Calculated properties

When hexagonal Zr4SiC3 (P63/mmc) is calculated with r²SCAN, the phonon-limited resistivity at 300 K along the best direction in r2SCAN, with any correction for spin-orbit coupling is 28.22 μΩ cm. When the (001) surface of tetragonal NaAu4In2 (I4/mmm) is calculated with r²SCAN, the work function is 4.3 eV. We ran an optimally tuned hybrid (PBE-based) on orthorhombic Ca2SnO4 (Pbam) and found that its tuned share of exact exchange at short range is 25.1 % and its spread of the Wannier function that it's tuned on is 1.05 Å². When hexagonal NaTaB4 (P6/mmm) is calculated with r²SCAN, the volume is 10 Å³ per atom. When CaGd4O7 (C2/m) is calculated with HSE06, the calculated band gap is 5.0 eV. Experiment gives CsGdCdSe3 (Cmcm) a volume of 31.48 Å³/atom (153 K, diffraction). When CsGdCdSe3 (Cmcm) is calculated with r²SCAN, the volume is 33 Å³ per atom. When the (110) surface of enargite (Cu3AsS4) is calculated with r²SCAN, the surface energy is 0.3 J/m². When In3GaN4 (Cm) is calculated with r²SCAN, the electronic permittivity by r2SCAN is 8.22. We ran r²SCAN on Mn2CrI4Br2 (C2/m) and found that its formation energy is -0.9 eV per atom. When rhombohedral Ba3W2O9 (R-3c) is calculated with r²SCANh, the net magnetic moment is 0.0 μB per atom. We ran r²SCAN on orthorhombic In2O3 (Pbcn) and found that its lattice thermal conductivity in its best direction at 300 K by the Boltzmann equation in r2SCAN is 11.98 W/(m K). We ran r²SCAN+rVV10 on BaSrHfZrO6 (F-43m) and found that its bulk modulus is 169 GPa. When monoclinic Bi4MgO9 (P2/c) is calculated with r²SCAN, without spin-orbit coupling, over all directions, the mean electron effective mass is 0.98 electron masses. When monoclinic BaCuInF7 (C2/c) is calculated with r²SCAN (remark: the magnetic order is undecided), the net magnetic moment is 0.1 μB per atom. We ran r²SCAN on the (0001) surface of rhombohedral MnFe8 (R-3) and found that its surface energy is 2.5 J/m². When monoclinic CuPO3F (P21/c) is calculated with r²SCAN+U, the formation energy is -2.0 eV per atom. We ran r²SCAN+rVV10 on the (0001) surface of 1T-TiTe2 and found that its surface energy is 0.2 J/m². When the (120) surface of AgHg2BS4 (Pmn21) is calculated with r²SCAN+rVV10, the surface energy is 0.4 J/m². When trigonal SrMg5Sb4 (P-3m1) (temperature: 300) is calculated with HSE06, the lattice thermal conductivity in its best direction at 300 K by the Boltzmann equation in HSE06 is 1.30 W/(m K), the mean lattice thermal conductivity with one isotope of each element at 300 K by the Boltzmann equation in HSE06 is 1.27 W/(m K), the share of the heat-carrying phonons' scattering that is by four-phonon collisions at 300 K by the Boltzmann equation in HSE06 is 17.0 %, the free path beyond which half of the heat is carried at 300 K by the Boltzmann equation in HSE06 is 7.5 nm, the lattice thermal conductivity along a at 300 K by the Boltzmann equation in HSE06 is 1.23 W/(m K) and the lattice thermal conductivity along b at 300 K by the Boltzmann equation in HSE06 is 1.23 W/(m K). When monoclinic Ag2MgGeS4 (Pc) (temperature: 600, bands: hse06, carriers: electrons, doping: 19) is calculated with r²SCAN's bands fitted to HSE06's (with spin-orbit coupling), the band gap of the bands used, in HSE06 with spin-orbit coupling is 2.59 eV. We ran r²SCAN+D4 on monoclinic Si(NH2)2F2 (C2/m) and found that its net magnetic moment is 0.0 μB per atom. When rhombohedral ordered Hf0.8Ti0.2N (R-3m) is calculated with r²SCAN, the net magnetic moment is 0.0 μB per atom. We ran Boltzmann equation in r²SCAN on orthorhombic Al4CO4 (Cmc21) and found that its share of the lattice thermal conductivity that is tunnelling between modes at 300 K by the Boltzmann equation in r2SCAN is 0.55 %, its ratio of the best direction's lattice thermal conductivity to the worst's at 300 K by the Boltzmann equation in r2SCAN is 1.61, its lattice thermal conductivity in its worst direction at 300 K by the Boltzmann equation in r2SCAN is 37.05 W/(m K), its mean width of the phonons, as a share of their frequency, at 300 K by the Boltzmann equation in r2SCAN is 0.39 % and its mean lattice thermal conductivity in r2SCAN at 300 K is 47.69 W/(m K). We ran r²SCAN on tetragonal CuCd3 (P42/mnm) and found that its density is 8.30 g/cm³, its energy above competing phases is 10 meV/atom, its cohesive energy is 1.77 eV/atom and its states at Fermi level is 0.28 per eV per atom. We ran r²SCAN on CuRhSnS4 (P4122) and found that its volume is 19 Å³ per atom. When orthorhombic Sc3Cu (Pnma) is calculated with r²SCAN, the formation energy is -0.1 eV per atom. When Bi3InTa4O16 (P1) is calculated with HSE06, the calculated band gap is 4.2 eV. When ScTl (P4/mmm) is calculated with r²SCAN, the bulk modulus is 70 GPa. We ran Boltzmann equation in PET-MAD, on a structure that the potential relaxed and DFT didn't on AgIn2AsS2 (I-4m2) (temperature: 300) and found that its mean lattice thermal conductivity at 300 K by the Boltzmann equation in a learned potential is 1.02 W/(m K), its lattice thermal conductivity in its best direction at 300 K by the Boltzmann equation in a learned potential is 1.29 W/(m K), its lattice thermal conductivity in its worst direction at 300 K by the Boltzmann equation in a learned potential is 0.49 W/(m K), its ratio of the best direction's lattice thermal conductivity to the worst's at 300 K by the Boltzmann equation in a learned potential is 2.63, its mean lattice thermal conductivity with one isotope of each element at 300 K by the Boltzmann equation in a learned potential is 1.02 W/(m K) and its mean width of the phonons, as a share of their frequency, at 300 K by the Boltzmann equation in a learned potential is 4.67 %. When hexagonal Zr6ZnSb2 (P-62m) is calculated with r²SCAN, the net magnetic moment is 0.0 μB per atom. We ran vdW-DF-cx on RhBiSb (P21/c) and found that its net magnetic moment is 0.0 μB per atom. When monoclinic Ba3Cu4As4 (C2/m) is calculated with r²SCAN, the net magnetic moment is 0.0 μB per atom.